DFT results

* ZnHgCd2S4 (R3m), +3% [1-100] uniaxial strain: Stillinger-Weber (force field) lowest optical phonon at the zone centre (negative if imaginary) 47.64 cm⁻¹
* Ga5HfTi2 (I4mm), lattice fixed to that of Sc2HfGa5: DFT-r2SCAN density of states within about 0.2 eV of the Fermi level 0.564 states/eV per atom
* ZrSc3 (Cmmm): DFT-HSE06 calculated band gap 0.00 eV
* Ir4NiSi2 (R-3m), +1.5% biaxial strain in the (0001) plane: DFT-r2SCAN lattice constant a 4.115 Å, lattice constant c 19.74 Å, density 15.21 g/cm³, mean distance to the nearest neighbour 2.440 Å, shortest distance from Ni to its first shell of neighbours 2.467 Å, longest distance from Ni to its first shell of neighbours 2.509 Å
* tetradymite-type Bi2Se2Te, (0001) biaxial strain, ε = -0.75%: GFN1-xTB (tight binding) (remark: without LO-TO splitting) highest zone-center phonon 210 cm-1 [experiment: unstrained Bi2Se2Te (rhombohedral tetradymite-type, R-3m): highest zone-centre phonon = 159 cm⁻¹ (300 K, polarised micro-Raman)]
* titanium(IV) telluride (TiTe2) (R-3m): HSE06+D3(BJ) density of states within about 0.2 eV of the Fermi level 0.308 states/eV per atom, mean Fermi velocity 5.676 10⁵ m/s
* Al2YSc2N5 (R3m), (0001) biaxial strain, ε = +1.5%: DFT (LDA) (remark: doubtful: the gap is so narrow that the bands may be crossed or inverted) calculated band gap 0.06 eV
* SnAl2Te (I-42d): r2SCAN+D3(BJ) lowest optical phonon at the zone centre (negative if imaginary) 61.78 cm⁻¹, mean electronic relative permittivity 11.36, long-wavelength refractive index (mean over directions) 3.371
* Ir7Ag (P4/mmm): DFT-PBEsol (remark: without LO-TO splitting) highest zone-center phonon 209 cm-1
* CoS (F-43m): PBEsol+DMFT largest lasting moment of a d shell in the paramagnet 0.413 μB, largest instantaneous moment of a d shell 1.558 μB, mass enhancement of the quasiparticles 1.577
* MoRuHg (I4mm): DFT-r2SCAN density 13.17 g/cm³, mean distance to the nearest neighbour 2.675 Å, lattice constant a 2.947 Å, lattice constant c 11.55 Å, mean distance from the Hg site to its 10 nearest neighbours 2.975 Å
* LaMg2Ca (Fm-3m): DFT-HSE06 density of states within about 0.2 eV of the Fermi level 0.768 states/eV per atom, mean Fermi velocity 4.116 10⁵ m/s
* CsAgO2 (C2/c): DFT-PBEsol (remark: without LO-TO splitting) highest zone-center phonon 586 cm-1
* AgMgP (P4/nmm): DFT-r2SCAN bulk modulus 86 GPa
* In2Ir (Fm-3m): N12 (remark: without LO-TO splitting) highest zone-center phonon 153 cm-1
* GaNbO4 (I-4): HSE06+BSE binding energy of the lowest direct exciton 2.526 eV, energy of the lowest bright exciton 4.270 eV, refractive index at 589 nm with excitons 1.680